| Formula | Space group | System | Functional | Remark | Theoretical E_gap [eV] | expt. |
|---|---|---|---|---|---|---|
| Mg₆NPAs₂ | Fm3̄m | - | HSE06 hybrid DFT | - | 1.51 | - |
| AgRbC₂ | P4/mmm | - | HSE06 hybrid DFT | - | 3.64 | - |
| SrCdSn2O6 | R3 | - | vdW-DF2 | - | 1.28 | - |
| strontium telluride | P6₃/mmc | -2.4% uniaxial deformation along [112̄0] | revPBE0 | - | 3.22 | unstrained SrTe (Fm-3m): smallest direct gap = 3.6 eV (optical spectroscopy) |
| C₃H₁₂GaN | R3m | - | HSE06+D3 | - | 6.84 | - |
| PdBaO₃ | P6₃mc | +2.4% uniaxial deformation along [112̄0] | DFT (PBEsol) | - | 1.61 | - |
| TaHf₂Se₄Te₂ | P3m1 | +0.5% uniaxial deformation along [11̄00] | HSE06+D3(BJ) | - | 0.00 | - |
| ZnHgPb₄Te₆ | P3m1 | - | r2SCAN meta-GGA | - | 0.75 | - |
| CaAuGe | P-6m2 | on the lattice of BaAuGe | M06-SX | - | 0.00 | - |
| TiAgCu4 | F-43m | +3% shear strain between [001] and [110] | DFT-LDA | - | 0.00 | - |
| Zn₄Cu₆VTa | I4/mmm | - | DFT (PBEsol) | - | 0.00 | - |
| K3AgTe | P63/m | - | HSE06 hybrid DFT | - | 0.00 | - |
| SnCaF₆ | Fm3̄m | - | HSE06 hybrid DFT | - | 8.10 | - |
| CaGeIn₄S₈ | R3m | - | DFT (PBEsol) | - | 0.00 | - |
| PbGe₂Te₃ | Cm | - | HSE06 hybrid DFT | - | 0.88 | - |
| potassium dititanate | C2/m | - | r²SCAN+D3(BJ) | - | 3.80 | - |
| BaCaLi2Zn2 | P-3m1 | - | HSE06 hybrid DFT | - | 0.00 | - |
| GaInY₂ | Amm2 | - | MS1 | - | 0.00 | - |
| Ga2Se5 | I4/m | - | PBEsol+D3(BJ) | - | 1.54 | - |
| GaNa₄I₃Cl₂ | Cm | - | DD-r²SCANH | - | 5.33 | - |
| Al4BNP4 | R3m | - | HSE06 hybrid DFT | - | 1.24 | - |
| GaB2Sb3 | P3m1 | - | HSE06 hybrid DFT | doubtful | 0.22 | - |
| LuNaO₂ | P6₃/mmc | +1% uniaxial deformation along [11̄00] | B1WC | - | 4.96 | - |
| RhW₃ | Immm | - | HSE06 hybrid DFT | - | 0.00 | - |
| PtCo₂Ti | P4/mmm | under biaxial strain of -0.75% in the (001) plane | mBEEF | doubtful | 0.00 | - |
| SnPd₂SrP | I4mm | - | HSE06 hybrid DFT | - | 0.00 | - |
| In₆CdZn₂W₃ | Fmmm | - | r2SCAN meta-GGA | - | 0.00 | - |
| In₂ScN₃ | P3̄m1 | under biaxial strain of -0.75% in the (0001) plane | HSE06 hybrid DFT | - | 2.26 | - |
| KBa2BiO | P4/mmm | - | BLYP+D3 | - | 0.34 | - |
| La2Rh4NiPdB2 | I4/mmm | +3% uniaxial strain along [001], other dimensions held | HSE06 hybrid DFT | - | 0.00 | - |
| In₂Se₅S | P1 | - | TASK | - | 1.40 | - |
| InGaAl3Sb5 | R3m | - | HSE06 hybrid DFT | - | 0.80 | - |